Q: What does RPBE give for rhombohedral Nb₂TaN₃ [R32]?
A: The computed band gap is 0.0 eV.

Task: estimate the PW91 result for cubic indium bismuthide [F-43m].
Answer: computed band gap 0.0 eV

Task: estimate the DFT (PBE) result for the tetragonal Ti₂LaKO₆ (100) surface [I-42m] (5.5 Å thick).
Answer: computed band gap 3.1 eV

Q: What does SCAN give for monoclinic Bi₃Cs₄Cl₃ [Cm]?
A: The computed band gap is 0.0 eV.

Q: What does vdW-DF-cx give for a (11-20) film of Ta2AsP (about 10 Å thick)?
A: The computed band gap is 0.0 eV.

Task: estimate the HSE06@PBE result for the monoclinic HZO (001) surface [P2₁/m] (21.4 Å thick) (remark: doubtful: the cells may differ in a second way, such as a distortion that only some of them made, so their differences needn't come from the stated change).
Answer: computed band gap 5.5 eV

Task: estimate the rev-vdW-DF2 result for a 2D sheet of monoclinic CuSnO₂ [Cm] (layer count 1).
Answer: computed band gap 0.0 eV

Q: What does vdW-DF-C09 give for the (100) surface of HfZrSi4 [Pmma] (3.7 Å film)?
A: The computed band gap is 0.0 eV.

Task: estimate the rev-vdW-DF2 result for a 2D sheet of hexagonal tungsten disulphide [P6₃/mmc] (2L).
Answer: computed band gap 1.3 eV
When WS2 (monolayer, P63/mmc) is measured, the optical gap is 1.96 eV (monolayer, 300 K, photoluminescence).

Task: estimate the r2SCAN+rVV10 result for the orthorhombic PtMo (001) surface [Pmma] (14.7 Å thick).
Answer: computed band gap 0.0 eV

Task: estimate the PBE0@PBE result for Ba2YTaO6 [Fm-3m].
Answer: computed band gap 5.9 eV
When Ba2YTaO6 (Fm-3m) is measured, the band gap is 4.6 eV (powder, diffuse reflectance).

Task: estimate the DFT-LDA result for a thin (10-10)-oriented layer of tantalum mononitride (~7 Å thick, outermost Ta replaced by Ru).
Answer: computed band gap 0.0 eV

Q: What does HSE06@PBE give for the (10-10) surface of NaLaTe2 [R-3m] (6.6 Å film)?
A: The computed band gap is 2.2 eV.

Q: What does optB86b-vdW give for rhombohedral stannic oxide [R32]?
A: The computed band gap is 2.0 eV.
Experimentally, SnO2 (phase not stated) has a band gap of 3.6 eV (bulk, approximate).

Task: estimate the DFT (PBEsol) result for Cr2PAs [Pmn21].
Answer: computed band gap 0.0 eV

Task: estimate the PBE+D3(BJ) result for trigonal ScLaTe₃ [P3m1].
Answer: computed band gap 1.0 eV

Task: estimate the HSE06@PBE result for a 2D sheet of trigonal ZrSSe [P3m1] (2L) (remark: doubtful: differences from other cells or methods may come from unequal k-meshes, smearings or other settings).
Answer: computed band gap 1.4 eV
Experiment gives bulk ZrSSe (alloy, P-3m1) a band gap of 1.32 eV (optical absorption).

Task: estimate the DFT (PBE) result for the (110) surface of Sc2GaAlN4 [P4/mmm] (6.5 Å film).
Answer: computed band gap 0.3 eV

Q: What does r2SCAN+rVV10 give for InBP2 [R3m]?
A: The computed band gap is 0.2 eV.

Task: estimate the RPBE result for a (001) film of Au (about 10 Å thick, with Fe for the outermost Au).
Answer: computed band gap 0.0 eV

Task: estimate the PW91 result for a thin (001)-oriented layer of Sn₄Au (~10 Å thick, outermost Sn replaced by Bi).
Answer: computed band gap 0.0 eV

Q: What does DFT-LDA give for a 2D sheet of monoclinic SnGeSe₄ [P2/m] (2L)?
A: The computed band gap is 0.0 eV.

Q: What does GLLB-SC give for monoclinic SnHfGeSi₃N₈ [Pm]?
A: The computed band gap is 3.7 eV.

Q: What does HSE06@PBE give for the orthorhombic ZnMgF₄ (100) surface [Cmmm] (6.7 Å thick)?
A: The computed band gap is 6.6 eV.

Q: What does DFT (PBE) give for a thin (100)-oriented layer of VNb (~8 Å thick, outermost V replaced by W) (remark: doubtful)?
A: The computed band gap is 0.0 eV.

Task: estimate the DFT (PBE) result for the monoclinic Ca₄CTeI₂ (010) surface [C2/m] (6.2 Å thick) (remark: doubtful: the gap is so narrow that the bands may be crossed or inverted).
Answer: computed band gap 0.1 eV

Task: estimate the DFT (PBE) result for monoclinic LaYGe₂O₇ [C2].
Answer: computed band gap 4.0 eV

Q: What does HSE03 give for a (111) film of Li2Te (about 11 Å thick, with In for the outermost Li)?
A: The computed band gap is 2.0 eV.

Q: What does GW (G0W0 from PBEsol) give for InGaAl2O6 [R3]?
A: The computed band gap is 5.2 eV.

Q: What does DFT (r2SCAN) give for the hexagonal Sn₂CuAu (11-20) surface [P-6m2] (8.5 Å thick)?
A: The computed band gap is 0.0 eV.

Task: estimate the AM05 result for a thin (100)-oriented layer of Al₄Ti (roughly 11 Å in thickness, a {210} face of the cubic parent, outermost aluminum substituted with ruthenium).
Answer: computed band gap 0.0 eV

Task: estimate the r2SCAN+rVV10 result for a 2D sheet of SnGeSe₂.
Answer: computed band gap 1.0 eV